Calculated properties

Within DFT-PBEsol, Sr2CuO2I2 [#139] (under uniaxial strain of -2.4% in the [110] direction) (remark: doubtful) is found to have a density of states within about 0.2 eV of the Fermi level of 0.141 states/eV per atom.
Within PET-OMat-S (machine-learned potential), ZrN [#225] (keeping the NbN lattice) is found to have a shear modulus (Hill average) of 162.8 GPa, a Young's modulus (Hill average) of 425.9 GPa, an elastic constant C11 of 766.6 GPa, an elastic constant C12 of 170.6 GPa, an elastic constant C44 of 106.0 GPa and a Poisson's ratio (Hill average) of 0.308. Experiment gives unstrained ZrN (Fm-3m) a shear modulus of 160 GPa, a C11 of 471 GPa (295 K, neutron scattering) and a Poisson's ratio of 0.25. Experiment gives unstrained ZrN (fcc, Fm-3m) a Young's modulus of 510 GPa. Experiment gives unstrained ZrN (rock salt, Fm-3m) a C12 of 88 GPa and a C44 of 138 GPa.
Ag2PbAsI [P3m1] (+1.5% biaxial strain in the (0001) plane) was studied in DFT-PBEsol, where its volume equals 27.1 Å³ per atom.
HfZrNbS6 [P3m1] was studied in DFT (LDA) (remark: doubtful: it includes the strain energy of another functional's geometry), where its energy of formation equals -1.50 eV per atom.
Within DFT-PBE, Ba2TiRuO6 [#225] (relaxed from Fm-3m) is found to have a lattice constant a of 8.071 Å, a density of 6.565 g/cm³, a mean distance to the nearest neighbour of 2.178 Å and a shortest distance from Ru to another atom of 2.029 Å.
Within DFT-PBE, a nanosheet of NbWReS6 (uniaxial ΔL/L0 = -1% along the in-plane direction orthogonal to a shortest lattice vector) is found to have an electron affinity of 4.43 eV.
Zn2SSe [#156] ((0001)-plane biaxial strain: -1.2%) was studied in DFT-PBEsol, where its volume equals 20.4 Å³ per atom.
MnCoC2O6 [R-3] was studied in PET-OMat-S (machine-learned potential), where its lowest optical phonon at the zone centre (negative if imaginary) equals 170.8 cm⁻¹.
TiNbNi4 [F-43m] was studied in MACE-MPA-0 (machine-learned potential), where its lowest optical phonon at the zone centre (negative if imaginary) equals 56.77 cm⁻¹.
Within MACE-MPA-0 (machine-learned potential), Co2Pt2PdNi [#12] (+1% (001) biaxial strain, out-of-plane dimension fixed) is found to have an energy relative to the unstrained cell of 3.942 meV/atom and a mean in-plane stress, positive in tension of 4.551 GPa.
Within rev-vdW-DF2, Hf4ZrSe10 [#164] ((0001)-plane biaxial strain: -2.4%) is found to have a volume of 24.2 Å³ per atom.
monoclinic HfO2 [#14] ((100)-plane biaxial strain: -1.5%) was studied in optB86b-vdW, where its computed smallest direct gap equals 3.988 eV. In the lab, unstrained HfO2 (monoclinic, P21/c) shows a smallest direct gap of 5.61 eV (powder, 300 K, diffuse reflectance).
Within PET-OMat-S (machine-learned potential), CsYCr2O6 [#123] is found to have a bulk modulus of 137 GPa.
Within DFT-PBE, MnFePt [#107] is found to have a density of 12.53 g/cm³, a mean distance to the nearest neighbour of 2.605 Å, a lattice constant a of 2.716 Å, a lattice constant c of 10.99 Å and a mean distance from the Pt site to its 12 nearest neighbours of 2.705 Å.
Within DFT-PBE, ilmenite TiFeO3 [#148] ((0001)-plane biaxial strain: +2.4%) is found to have a net moment of 0.80 μB per atom.
GeSc4Te7 [P-3m1] was studied in rVV10, where its lowest optical phonon at the zone centre (negative if imaginary) equals 16.21 cm⁻¹.